Calculated properties

DFT (LDA) run on Cu1 Li1 Nb1 Zr1 in #25, (010) surface plane, 10.9 Å thick film finished: WF = 3.66 eV
HSE06@PBE run on S1 Se1 Zr1 in #156, free-standing 2D crystal, layer count 2 (remark: doubtful) finished: electron affinity = 4.71 eV
DFT (PBEsol) run on galena (PbS) in Fm-3m, Sb substituting for S, 1 in 16 (remark: doubtful: it includes the strain energy of another functional's geometry) finished: substitution energy E_sub = 2.33 eV
DFT (PBE) run on Ru2Cu3Al5 in P4/mmm, Sn substituting for Al (next to 6 Al and 8 Ru), 1 in 20 finished: unit cell dimension a = 3.081 angstrom, unit-cell parameter c = 14.39 angstrom, mean distance between the dopant and its 14 nearest neighbours = 2.832 angstrom, relative change in volume per atom = 1.347 %
DFT (PBEsol) run on Pt1 Sn4 in #68 finished: unit cell dimension a = 6.426 angstrom, unit cell dimension b = 11.36 angstrom, unit-cell parameter c = 6.421 angstrom, crystallographic density D_x = 9.492 g/cm^3, mean nearest-neighbor separation = 2.787 angstrom, minimum distance between any two atoms = 2.787 angstrom; vs lab value: a = 6.404, b = 11.309, c = 6.365 Å (single crystal, 100 K, single-crystal X-ray diffraction, on the paper's own axes)
DFT (PBE) run on Ni2 Pd1 in #164 finished: bulk modulus = 180 GPa
DFT (PBEsol) run on Ni3 Sn4 in #12 finished: E_form = -0.30 eV atom⁻¹; vs lab value: formation enthalpy -168 kJ/mol, or -0.2487 eV/atom (solution calorimetry in liquid tin)
rVV10 run on Cd1 Se1 Sn1 Te1 in #160, gallium replacing tin, sublattice concentration 1/7 finished: unit cell dimension a = 4.336 angstrom, unit-cell parameter c = 20.96 angstrom, mean distance between the dopant and its 6 nearest neighbours = 3.109 angstrom, relative change in volume per atom = -1.174 %
DFT (PBEsol) run on As2 Pd2 Sr1 in #139, (100) surface plane, 4.4 Å thick film finished: surface energy per unit area = 0.81 J/m^2
DFT (LDA) run on hexagonal tantalum disilicide, (0001) surface plane, 11.0 Å thick film finished: electronic density of states near the Fermi level (within about 0.2 eV) = 0.733 states/eV per atom
DFT (PBEsol) run on cubic rubidium magnesium fluoride finished: theoretical largest energy gap near the Fermi level = 7.136 eV, theoretical energy separation between the highest filled and lowest empty states = 7.136 eV
DFT (PBEsol) run on Y2Sc2AlGaN6 in C2 finished: average distance from Al to its 6 nearest neighbors = 2.163 angstrom, average distance from Ga to its 6 nearest neighbors = 2.270 angstrom
HSEsol run on Pt1 S2 Se2 Sn1, free-standing 2D crystal finished: electron affinity = 4.53 eV
DFT (PBEsol) run on Al2 Ga1 N1 P2 in #44, (100) surface plane, 9.0 Å thick film finished: ionization energy = 5.21 eV
HSE06@PBE run on Hg1 Mg3 S3 Se1 in #6, neutral mercury monovacancy, 32 atoms per supercell finished: theoretical largest energy gap near the Fermi level = 2.334 eV, theoretical energy separation between the highest filled and lowest empty states = 2.334 eV
DFT (PBE) run on In2AlP3 in P3m1, neutral Al vacancy, 24-atom cell (remark: doubtful: the moment doesn't fit the electron count, so bands are partly filled on this k-mesh) finished: total spin magnetic moment of the cell = 1.194 μB, largest on-site spin moment = 0.197 μB
DFT (PBEsol) run on niningerite (magnesium sulphide), neutral interstitial copper atom, 32 atoms per supercell finished: max. displacement of host atoms = 0.285 angstrom
DFT (r2SCAN) run on Cd1 Na2 Pb1 in #216 finished: electronic density of states near the Fermi level (within about 0.4 eV) = 0.143 states/eV per atom
rVV10 run on Mo1 Te4 W1 in #8, free-standing 2D crystal, layer count 4 (remark: doubtful) finished: electron affinity = 4.11 eV
PBE+D3(BJ) run on vanadium(III) oxybromide (VOBr) in #59, free-standing 2D crystal, layer count 2 finished: WF = 4.92 eV
PET-OMat-S (machine-learned potential) run on As4 Cd2 In1 V1 in #82, gold replacing cadmium (site 2 of 2), sublattice concentration 1/8 finished: substitution energy E_sub = 0.73 eV
MACE-MPA-0 (machine-learned potential) run on Ge1 Hf1 O8 Ti1 Zr1 in #16 (remark: doubtful: the cell and its end members may not have kept one structure) finished: alloy formation enthalpy from the P422 parent compounds HfZrTi2O8 and HfZrGe2O8 = -3.850 meV/atom
BLYP+D3(BJ) run on rock-salt BaS in Fm-3m, (110) surface, 11.4 Å film finished: electron affinity = 1.28 eV; vs lab value: BaS (cubic, Fm-3m): electron affinity 0.84 eV (800 K)
DFT (PBE) run on lutetium dihydride (LuH2), film, in (111) orientation,, around 14 angstroms thick, outermost hydrogen swapped out for bromine finished: theoretical energy band gap = 0.00 eV
WC run on Na3ClI2 in P-3m1 finished: theoretical energy band gap = 3.21 eV
DFT (PBEsol) run on VNbSe4 in P21/c, (001) surface, 11.5 Å film finished: electronic density of states near the Fermi level (within about 0.2 eV) = 0.580 states/eV per atom, spin polarisation near the Fermi level = 35.78 %, largest on-site spin moment = 0.888 μB
hybrid DFT (HSE06) run on stannous oxide (SnO), free-standing 2D crystal finished: electron affinity = 2.05 eV
DFT (PBEsol) run on Ge1 O4 Zr1 in #65, (100) surface plane, 6.5 Å thick film finished: electron affinity = 6.18 eV
HSE06@PBE run on Pb1 S2 Zn1 in #8, (010) surface plane, 7.5 Å thick film (remark: doubtful: the cells may differ in a second way, such as a distortion that only some of them made, so their differences needn't come from the stated change) finished: electron affinity = 2.97 eV
DFT (PBE) run on Al5 Ni1 Pt2 Ru2 in #99, (110) surface plane, 6.5 Å thick film finished: surface energy per unit area = 1.54 J/m^2
MACE-MPA-0+D3(BJ) (machine-learned potential) run on Cu3 Li1 O2 in #166, neutral native oxygen interstitial, 24-atom host supercell, chemical potentials taken from the elemental phases finished: E_f = -0.31 eV
hybrid DFT (HSE06) run on Ga2 S1 Se1, neutral selenium monovacancy in a sheet, 36 atoms per supercell (remark: doubtful: the k-mesh, or the interpolation on it, may be too coarse) finished: ionization energy = 6.19 eV